Calculated properties

Compound & Symmetry & System & Method & Remark & Result & measured \\
\hline
Mg4PbSiO8 & F-43m & +2% biaxial strain in the (111) plane & GGA-PBE & - & calculated band gap E_g 1.82 eV & - \\
Sr₂H₂ClBr & P4mm & uniaxially strained by -1.6% along [100] & PET-MAD-S 1.6+D3(BJ) (machine-learned potential) & - & energy relative to the unstrained structure 0.932 meV atom⁻¹; uniaxial stress σ (positive in tension) -0.909 GPa & - \\
orthorhombic perovskite sodium antimonate & - & Pnma symmetry before optimization & r²SCAN & - & a-axis length 5.462 Å; b lattice parameter 7.672 Å; c-axis lattice parameter 5.384 Å; ρ 5.675 g/cc; average nearest-neighbor distance 2.041 Å; shortest interatomic distance involving Na 2.288 Å & a = 5.438, b = 7.662, c = 5.382 Å (diffraction, on the paper's own axes); NaSbO3 (brizziite, R-3): density 4.82 g/cm³ (specific gravity) \\
CaPd₂As₂ & I4/mmm & -4.5% (001) biaxial strain & DFT-LDA & - & average DOS within approximately ±0.2 eV of the Fermi level 0.462 states/eV per atom; mean in-plane stress σ_∥ (positive = tensile) -5.167 GPa & - \\
TiWCo₄ & R3̄m & - & r²SCAN & - & V/N 12.4 Å³/atom & - \\
Sn₃SiO₈ & Cmmm & pressurized to 20 GPa & GGA-PBE & - & average electron effective mass 0.26 m_0 & - \\
GaYBi2 & P3m1 & - & MACE-MPA-0 (machine-learned potential) & - & formation energy per atom -0.08 eV/atom & - \\
InGaAl₂Se₆ & Cm & - & r²SCAN & - & calculated band gap E_g 0.94 eV & - \\
hcp silver & P6₃/mmc & - & GGA-PBE & - & ρ 10.03 g/cc; average nearest-neighbor distance 2.931 Å; a-axis length 2.931 Å; c-axis lattice parameter 4.801 Å; shortest interatomic distance involving Ag 2.931 Å & a = 2.93, c = 4.79 Å (diffraction); Ag (cubic, Fm-3m): density 10.49 g/cm³ \\
Ga3PSb2 & Imm2 & - & GGA-PBEsol & - & Debye temperature from elastic constants 296.5 K & - \\
W2RuFe3 & Ama2 & - & MACE-MPA-0 (machine-learned potential) & - & formation energy per atom 0.03 eV/atom & - \\
Mg₂SO & P4/mmm & - & GGA-PBEsol & without LO-TO splitting & ω_max(Γ) 483 1/cm & - \\
Fe₃Co₂Ni & P3̄m1 & - & GGA-PBEsol & - & net magnetization 2.04 Bohr magnetons per atom & - \\
InN (indium nitride) & - & - & SevenNet-l3i5 (machine-learned potential) & - & V/N 16.1 Å³/atom & volume 15.39 Å³/atom (diffraction) \\
AlGa2N3 & Cc & -1.5% uniaxial strain along [100] & PET-OMat-S (machine-learned potential) & - & energy relative to the unstrained structure 2.350 meV atom⁻¹; uniaxial stress σ (positive in tension) -4.379 GPa & - \\
VNbMo₂O₁₀ & P4mm & applied [001]–[100] shear of +1.2% & GGA-PBE & - & net magnetization 0.01 Bohr magnetons per atom & - \\
Ba₂CaTi₃O₉ & Cmmm & applied [001]–[100] shear of +3.6% & HSE06+D3(BJ)-ATM & - & calculated lowest direct bandgap 3.283 eV & - \\
Cd5HgS3Te3 & P3m1 & +1% biaxial strain in the (11-20) plane & MACE-MPA-0 (machine-learned potential) & - & energy relative to the unstrained structure 1.158 meV atom⁻¹; mean in-plane stress σ_∥ (positive = tensile) 0.588 GPa & - \\
Co₄AgCu₃ & I4/mmm & uniaxially strained by +1.6% along [001] & EAM (force field) & - & V/N 12.3 Å³/atom & - \\
tetragonal diplatinum silicide & - & -1% (001) biaxial strain & GGA-PBEsol & - & strain perpendicular to the (001) plane 1.243 % & - \\
Sr₃AlNbO₇ & I4mm & - & SevenNet-l3i5 (machine-learned potential) & without LO-TO splitting & ω_max(Γ) 706 1/cm & - \\
ZnSnCSe & I212121 & +1.5% uniaxial strain along [010] & GGA-PBE & - & maximum first-shell C–neighbour separation r_max 2.187 Å; average Poisson strain -0.548 % & - \\
BiRuAl₂O₆ & R3 & - & GGA-PBE & - & V/N 10.8 Å³/atom & - \\
SnCdO₂ & P4mm & - & PBE+D3(BJ) & - & calculated lowest direct bandgap 1.093 eV & - \\
MgO (magnesium oxide) & - & - & GW (G0W0 from PBE) & - & calculated lowest direct bandgap 7.342 eV & band gap 7.7 eV (approximate) \\
Sc₃AlO₆ & R3 & - & GGA-PBEsol & - & V/N 10.7 Å³/atom & - \\
W₂MoReS₈ & P6̄m2 & - & rev-vdW-DF2 & - & V/N 17.9 Å³/atom & - \\
GaVC2 & P3m1 & - & GGA-PBE & - & V/N 12.3 Å³/atom & - \\
layered hexagonal AlN & P63/mmc & - & HSE06@PBE & - & calculated band gap E_g 4.52 eV & AlN (wurtzite, P63mc): band gap 6.2 eV (298 K) \\
SrCaRu₂O₆ & P4/mmm & - & GGA-PBE & - & net magnetization 0.40 Bohr magnetons per atom & - \\
Fe7Al2Ga2 & P-6m2 & - & GGA-PBEsol & doubtful: it includes the strain energy of another functional's geometry & formation energy per atom -0.05 eV/atom & - \\
simple cubic arsenic & - & - & GGA-PBEsol & doubtful & average DOS within approximately ±0.2 eV of the Fermi level 0.422 states/eV per atom & - \\